First-principles data

* ZnVBaF6 [#149]: HSE06 hybrid DFT magnetization M 0.3 μB per atom
* PbCl4 [#121], at p = 3 GPa: PBEsol+D3(BJ) cell volume per atom 25 Å3/atom; vs observed: PbCl4 (C2/c) at ambient pressure: volume = 30.40 Å³/atom (150 K, diffraction)
* NiO2 [#186], +0.75% biaxial strain parallel to (0001): vdW-DF-cx (remark: doubtful: it relaxed to a cell whose proportions differ from the given one's by over 8%) lowest Γ-point phonon frequency excluding acoustic modes (imaginary reported as negative) 39.08 cm^-1
* CeTeCl [#129]: r2SCAN meta-GGA density of states within about 0.2 eV of the Fermi energy 1.792 states/eV per atom, DOS spin polarization near EF 100 %, highest spin magnetic moment among all atomic sites 1.006 μB
* ZnMg6O7 [#139]: DFT (PBEsol) static εr 11
* GaCd2AgS4 [#121]: r2SCAN meta-GGA harmonic average of the effective mass of holes over crystal directions 0.549 m₀
* NaICl2 [#15], +1% biaxial strain parallel to (001): DFT (PBEsol) strain energy 0.307 meV atom⁻¹, average in-plane stress (σxx + σyy)/2 (tensile > 0) 0.161 GPa
* Ga3In3P5As [#156]: PET-OMat-S (machine-learned potential) lowest Γ-point phonon frequency excluding acoustic modes (imaginary reported as negative) 34.05 cm^-1, lattice thermal conductivity (κxx + κyy + κzz)/3 at 300 K 14.99 W/m·K, κL perpendicular to c at 300 K 17.20 W/m·K, c-axis phonon thermal conductivity κph at T = 300 K 10.57 W/m·K, average lattice thermal conductivity of the isotopically pure crystal at 300 K 15.15 W/m·K
* In3CsBr4 [#65]: r²SCAN+SOC cell volume per atom 39 Å3/atom
* ScCuO2 [#33], lattice fixed to that of CuGaO2: optB88-vdW calculated direct gap Eg,dir 1.433 eV; vs observed: unstrained ScCuO2 (3-layer polytype, R-3m): optical gap = 3.88 eV (powder, UV-vis absorption spectra)
* CdNiBa2 [#160]: r²SCAN+rVV10 calculated energy band gap 0.0 eV
* RaPbWO6 [P312]: DFT (PBEsol) lowest Γ-point phonon frequency excluding acoustic modes (imaginary reported as negative) 33.36 cm^-1, average ε∞ 5.023, static refractive index n(0) averaged over directions 2.241
* Sn2ZrSe6 [#12], lattice fixed to that of ZrSn2S6: r²SCAN+D3(BJ) (remark: without LO-TO splitting) highest phonon wavenumber at q = 0 (without LO–TO splitting) 277 cm^-1
* VAg3Te4 [#215], +1% biaxial strain parallel to (110): HSE06 hybrid DFT lowest Γ-point phonon frequency excluding acoustic modes (imaginary reported as negative) 34.25 cm^-1
* NiGa2S4 [C2/m], -4.5% uniaxial strain along [010]: HSE06 hybrid DFT calculated energy band gap 1.7 eV; vs observed: unstrained NiGa2S4 (trigonal layered, P-3m1): optical gap = 1.5 eV (single crystal, reflectance with Kramers-Kronig analysis)
* VHf2S2Se3Te [#8]: DFT-LDA magnetization M 0.1 μB per atom
* In3GaAl2P6 [Pmm2]: HSE06 hybrid DFT calculated direct gap Eg,dir 2.295 eV
* In [#63]: DFT-LDA calculated energy band gap 0.0 eV; vs observed: In (I4/mmm): band gap = 0 eV (a metal, no gap)
* cinnabar (HgS) [P3221], +0.75% shear strain between [0001] and [1-100]: DFT-LDA (remark: without LO-TO splitting) highest phonon wavenumber at q = 0 (without LO–TO splitting) 307 cm^-1; vs observed: unstrained HgS (P3121): highest zone-centre phonon = 342 cm⁻¹ (Raman and infrared spectroscopy)
* BaPdPt2O6 [Cmmm]: MACE-MPA-0 (machine-learned potential) bulk modulus B 138 GPa
* SnAlNi [#216]: r2SCAN meta-GGA density of states within about 0.2 eV of the Fermi energy 0.319 states/eV per atom, mean magnitude of the group velocity on the Fermi surface 9.980 10⁵ m/s, directionally averaged bare plasma frequency 7.212 eV, orientation-averaged ρλ product 9.850 10⁻¹⁶ Ω m²
* CrSc2N3 [#139], lattice fixed to that of Sc2TiN3: r²SCAN+rVV10 calculated energy band gap 0.0 eV
* Ga2Si2O7 [C2/m]: SevenNet-0 (machine-learned potential) cell volume per atom 11 Å3/atom
* CrB-type NiB, -1.5% axial strain in the [010] direction: r2SCAN meta-GGA cell volume per atom 8 Å3/atom; vs observed: unstrained NiB (Cmcm): volume = 8.02 Å³/atom (diffraction)
* Hg6S5Se [#12]: HSE06 hybrid DFT density of states within about 0.4 eV of the Fermi energy 0.323 states/eV per atom
* ordered Sc0.5In0.5N [#156], -4.5% [1-100] uniaxial strain, lateral dimensions fixed: r²SCANh calculated energy band gap 2.4 eV
* Al3InP2Sb2 [#35]: DFT (PBEsol) aggregate compressional wave velocity VP 5.121 km/s, transverse acoustic velocity vT in polycrystalline form 2.817 km/s, Debye temperature derived from elastic moduli 316.9 K
* K2GeSnBi2 [#156]: PET-MAD-S 1.6 (machine-learned potential) (remark: without LO-TO splitting) highest phonon wavenumber at q = 0 (without LO–TO splitting) 171 cm^-1
* SnTaTi2 [#40]: DFT (PBEsol) bulk modulus B 142 GPa
* Pt5Ni [Amm2]: optPBE-vdW cell volume per atom 15 Å3/atom
* anti-ThCr2Si2-type BiEr2O2: HSE06 hybrid DFT magnetization M 1.2 μB per atom
* HgZn2Te3 [C2]: DFT-LDA formation energy per atom -0.2 eV per atom